DFT results

Co1 H1 O2 (space group R-3m)
functional: BEEF-vdW
calculated min. direct gap: 1.176 eV

(11-20) Br1 H1 O1 Sr1 surface (space group P63mc), 6.2 Å thin film
functional: HISS
calculated min. direct gap: 5.967 eV

Pt1 S6 Sn1 Zr1 (space group Cm), sheet, 1 layer thick
functional: HSE06 hybrid DFT
calculated min. direct gap: 2.387 eV
harmonic mean of the directional hole effective masses: 0.465 m_e

Al1 As5 Ga2 In2 (space group I-4m2)
functional: HSE06 hybrid DFT
calculated min. direct gap: 1.050 eV

(101) Ga2 Te5 surface (space group I4/m), 20.6 Å thin film
functional: N12-SX
calculated min. direct gap: 1.768 eV
expt.: Ga2 Te5 (I4/m): smallest direct gap 1.36 eV (film, optical absorption corrected for scattering)

Al5 As1 P1 Sb3 (space group R3m)
functional: HSE06 hybrid DFT
calculated min. direct gap: 1.030 eV
harmonic mean of the directional hole effective masses: 0.243 m_e

LiBaGaP2 (space group C2/m), (100) surface, 10.8 Å film
functional: DFT (PBEsol)
calculated min. direct gap: 0.467 eV

Na2LiRhH6 (space group Fm-3m), (110) surface, 7.6 Å film
functional: LAK
calculated min. direct gap: 3.238 eV

(11-20) Ca1 Sn2 Te3 surface (space group P-3m1), 6.7 Å thin film
functional: HSE06 hybrid DFT
calculated min. direct gap: 0.664 eV

(010) Nb1 O4 Rh1 surface (space group P2/c), 11.4 Å thin film
functional: HSE06 hybrid DFT
calculated min. direct gap: 2.506 eV

antimonselite (Sb2Se3), sheet, 2 ML
functional: rev-vdW-DF2
calculated min. direct gap: 0.848 eV
expt.: bulk Sb2Se3 (Pnma): smallest direct gap 1.22 eV

Cs1 S3 V1, (100) film, thickness ≈ 10 Å, indices referred to the ordered cell, Se substituted for the outermost S
functional: r2SCAN meta-GGA
calculated min. direct gap: 0.320 eV

Ge1 Hg1 Te4 Tl2 (space group I-42m)
functional: HISS+SOC
calculated min. direct gap: 0.858 eV

HgZn4S2Te3 (space group Cm)
functional: r2SCAN meta-GGA
calculated min. direct gap: 0.865 eV

(010) C1 K1 N1 S1 surface (space group Pbcm), 9.9 Å thin film
functional: HSE06@PBE
calculated min. direct gap: 5.338 eV

Cd2 Hg3 S3 Se2 (space group Imm2)
functional: HSE06 hybrid DFT
calculated min. direct gap: 0.722 eV